Simulation summary

* In6P4AsSb [P3m1]: PET-OMAD-S (machine-learned potential) GH 25.33 GPa, Hill-averaged Young's modulus 66.03 GPa, second-order elastic constant C11 89.01 GPa, second-order elastic constant C12 41.73 GPa, second-order elastic constant C13 33.31 GPa, second-order elastic constant C33 110.0 GPa
* ordered RhClI0.5Br1.5 [P1]: rVV10 mean atomic volume 26.6 Å^3/atom
* YScAlN3 [P3m1], -1.6% uniaxial strain along [1-100]: PET-OMAD-S (machine-learned potential) E_strained − E_unstrained 2.747 meV atom⁻¹, uniaxial stress (tension positive) -5.042 GPa
* TiRu2RhAl2 [P4mm]: DFT (PBEsol) mean atomic volume 13.5 Å^3/atom
* ZnZrN2 [I-42d]: DFT (PBEsol) enthalpy of formation -0.91 eV atom⁻¹
* BaZnTe2O7 [Ama2], at 7.5 gigapascals: BEEF-vdW mean atomic volume 13.7 Å^3/atom; vs lab value: BaZnTe2O7 (Ama2) at ambient pressure: volume 14.12 Å³/atom (296 K, diffraction)
* Pt8NiAu [P4/m]: MS-B86bl (remark: doubtful: it includes the strain energy of another functional's geometry) excess enthalpy over a mechanical mixture of I4/m Pt4Au and I4/m Pt4Ni -7.876 meV atom⁻¹
* TlNO3 (thallium mononitrate) [R3m]: MACE-MPA-0 (machine-learned potential) (remark: doubtful: it relaxed to a cell whose proportions differ from the given one's by over 8%) GH 5.86 GPa, Hill-averaged Young's modulus 15.98 GPa, second-order elastic constant C11 35.97 GPa, second-order elastic constant C12 20.52 GPa, second-order elastic constant C13 15.13 GPa, second-order elastic constant C33 18.83 GPa
* NaAu3ZrSe4 [P-43m]: mBJ electron effective mass 0.18 m_e
* HfTiZnCu [P4mm], lattice parameters set to HfTiAuCu values: DFT (r2SCAN) in-plane ρλ product 14.00 10⁻¹⁶ Ω m², ρλ along the c-axis 65.72 10⁻¹⁶ Ω m²
* NbTaRuC [P-6m2]: DFT (PBEsol) ρ(300 K) 41.2 μΩ·cm
* ZrPt2S2Se4 [C2/m]: rev-vdW-DF2 electron effective mass 0.81 m_e
* Al4PAs2Sb [R3m]: PET-OMAD-S (machine-learned potential) enthalpy of formation -0.35 eV atom⁻¹
* LiH2N [P-421m]: SevenNet-l3i5+D3(BJ) (machine-learned potential) enthalpy of formation -0.55 eV atom⁻¹; vs lab value: LiH2N (I-4): formation enthalpy -43.5 kcal/mol (298 K)
* ScOBr (scandium oxide bromide) [Imma]: BEEF-vdW (remark: without LO-TO splitting) maximum zone-center phonon frequency (no LO-TO splitting) 540 cm⁻¹
* TiNb2N [P4/nmm]: hybrid DFT (HSE06) enthalpy of formation -0.82 eV atom⁻¹
* CoIrGe2 [Pmc21]: DFT (r2SCAN) calculated bandgap energy 0.00 eV
* ordered Sn0.5Ge0.25Si0.25O2 [Cmmm]: DFT (r2SCAN) lowest Γ-point phonon frequency excluding acoustic modes (imaginary reported as negative) 130.1 cm⁻¹, orientation-averaged phonon thermal conductivity at 300 K 27.73 W/m-K, isotopically pure lattice thermal conductivity κ_pure at 300 K, averaged over x, y and z 28.71 W/m-K
* Mg2NbZn3 [P4/mmm]: hybrid DFT (HSE06) (remark: without LO-TO splitting) maximum zone-center phonon frequency (no LO-TO splitting) 230 cm⁻¹
* ZrNbVN3 [P6322]: hybrid DFT (HSE06) calculated bandgap energy 0.00 eV
* Ca2IrRhAg [Cm]: PBEsol+DMFT largest lasting magnetic moment of any d shell in the paramagnetic regime 0.144 Bohr magnetons, largest unscreened (instantaneous) d-shell local moment 1.103 Bohr magnetons, m*/m_band 1.093
* RbNaSe [P4/nmm]: AM05 enthalpy of formation -1.18 eV atom⁻¹
* RbK2NaBr4 [P2/m]: hybrid DFT (HSE06) electron effective mass 0.38 m_e
* Ga6AlAsSb6 [Imm2]: DFT (r2SCAN) (remark: without LO-TO splitting) maximum zone-center phonon frequency (no LO-TO splitting) 326 cm⁻¹
* NbMo2C2N [Amm2]: optPBE-vdW enthalpy of formation -0.50 eV atom⁻¹
* Y4O [Pm-3m]: DFT (PBEsol) highest zone-center phonon frequency of the computed cell 273.6 cm⁻¹, ν (Hill average) 0.321
* BeZn2SeTe2 [P6_3mc], lattice parameters set to BeZn2STe2 values: PBE0 calculated bandgap energy 2.56 eV
* CoRh2Ni [I-4m2]: rMS-RPBEl (remark: doubtful: it includes the strain energy of another functional's geometry) enthalpy of formation 0.05 eV atom⁻¹
* InGa2BAs2P2 [Cm]: PET-OMat-S (machine-learned potential) longitudinal sound speed in the polycrystalline material 5.210 km s⁻¹, transverse elastic wave velocity in the polycrystal 3.009 km s⁻¹, Debye temperature ΘD from the average sound velocity 360.6 K
* NiC2N2SeS [Cm]: r²SCANh magnetic moment per atom 0.29 μB/atom
* ordered Rb0.25K0.75BrF [Amm2]: DFT (r2SCAN) directional harmonic mean hole mass ⟨1/mh*⟩⁻¹ 1.835 m_e, highest zone-center phonon frequency of the computed cell 299.0 cm⁻¹, excess enthalpy over a mechanical mixture of I4/mmm KBrF and I4/mmm RbBrF 4.171 meV atom⁻¹
* BiPO4 (bismuth orthophosphate) [Cmcm]: DFT (r2SCAN) unit-cell parameter a 6.994 Å, b 6.399 Å, length of lattice vector c 7.201 Å, density 6.264 g/cm³, mean NN distance 1.681 Å; vs lab value: BiPO4 (P21/m): density 6.323 g/cm³